Ga4Al2O9 in P-1 by r2SCAN => shear modulus 90 GPa, Young's modulus 233 GPa
YFe2Ge2 in I4/mmm by r2SCAN => largest atomic moment 2.77 μB, magnetisation 0.74 T, size of the spin polarisation at Fermi level 4 %, lead of parallel spins over the best other order 33 meV per magnetic atom
Gd2MoO6 in C2/c by r2SCAN+U => shear modulus 55 GPa, Young's modulus 143 GPa
Co3ZnGa2 in P6/mmm by r2SCAN => formation energy -0.1 eV per atom
SrP in P-62m by r2SCAN => volume 28 Å³ per atom; vs measured: volume 28.14 Å³/atom (diffraction)
Bi2Te3-type In2Te3 in R-3m by rev-vdW-DF2 => magnetic moment 0.0 μB per atom
LiSnCl3 in R3c by r2SCAN+rVV10 => density 3.17 g/cm³, energy above competing phases 19 meV/atom, cohesive energy 3.37 eV/atom
Ca3P2 in P-3m1 by r2SCAN => bulk modulus 44 GPa
La2CoSi in R3m by r2SCAN+DMFT at 600 K with a fixed double counting, paramagnetic => paramagnet's gap by DMFT 0.0 eV, mass enhancement by DMFT 1.08, electronic heat capacity coefficient γ by DMFT, per formula unit 10.6 mJ/(mol K²), largest instantaneous local moment along one axis by DMFT 1.39 μB, paramagnet's largest lasting local moment along one axis by DMFT 0.11 μB
LiVMoO6 in Cm by an optimally tuned hybrid (PBE-based) => tuned share of exact exchange at short range 20.0 %, spread of the Wannier function that it's tuned on 1.11 Å²
V3Si2O8 in P21/c by HSE06 => magnetic moment 0.0 μB per atom
Th2S3-type Ti2O3 by r2SCAN+DMFT at 600 K => share of one kind of magnetic ion in the states at the poorer edge of the gap by DMFT 0.00 %
Ag2SiS3 in Cmc21, gap: HSE06, wavelength: 589, thickness: 500 by r2SCAN with independent particles and HSE06's gap, at long wavelengths => long-wave refractive index by independent particles 2.44, long-wave birefringence by independent particles 0.030
H5IO6 in P21/c by r2SCAN+rVV10 => shear modulus 18 GPa, Young's modulus 44 GPa
Al4HfO8 in C2/m by HSE06 => calculated least direct gap 5.53 eV, calculated band gap with spin-orbit coupling 5.52 eV
ThNi2H6 in P6/mmm, (11-22) surface, without spin polarization by r2SCAN => surface energy 1.0 J/m²